First-principles data

GGA-PBE run on Tl16Co7Sc6 (I4/mmm) finished: maximum local spin moment = 1.510 Bohr magnetons
GGA-PBE run on Ni3Mn5Nb4 (P-6m2) finished: maximum local spin moment = 0.000 Bohr magnetons
r²SCAN run on CsPdNiF5 (Imma) finished: maximum local spin moment = 1.750 Bohr magnetons
GGA-PBE run on Ni2Y3Si3 (Cmcm) finished: maximum local spin moment = 0.000 Bohr magnetons
GGA-PBEsol run on ilmenite-type SnMnO3 finished: maximum local spin moment = 4.398 Bohr magnetons
PBE+U run on TaFePb4O8 (Cmmm) finished: maximum local spin moment = 4.144 Bohr magnetons
HSE06 run on HgNiF3 (Pm-3m), FM finished: maximum local spin moment = 1.820 Bohr magnetons
r²SCAN run on BaMn2Nb2O9 (Cmc21) finished: maximum local spin moment = 3.810 Bohr magnetons
mBJ run on SnCoCu2S4 (Fmm2), under uniaxial strain of +1% in the [001] direction finished: maximum local spin moment = 2.386 Bohr magnetons
PBE+U run on TaAg3Eu2N4 (C2/c) finished: maximum local spin moment = 6.710 Bohr magnetons
RPBE run on MnNa6Te4 (P6_3mc), (0001)-layered antiferromagnetic order finished: maximum local spin moment = 4.420 Bohr magnetons
HSE06 run on FeRbF4 (P4/mmm) finished: maximum local spin moment = 4.316 Bohr magnetons
PBE+U run on Na14Co2O9 (P-3) finished: maximum local spin moment = 2.630 Bohr magnetons
GGA-PBE run on NiW2BP2 (C2/m) finished: maximum local spin moment = 0.000 Bohr magnetons
PBE+U run on CrCuO2 (C2/m) finished: maximum local spin moment = 2.409 Bohr magnetons [lab value: CrCuO2 (R-3m): ordered moment = 2.8 μB (for Cr, give or take 0.2, the largest moment of an elliptical helix, at 5 K, by neutron diffraction, on a single crystal)]
r²SCAN run on cubic perovskite FeLaO3, at a pressure of 7.5 GPa (remark: doubtful) finished: maximum local spin moment = 3.405 Bohr magnetons [lab value: FeLaO3 (Pnma): ordered moment = 4.4 μB (for Fe, at 110 K, by neutron diffraction, on a polycrystal)]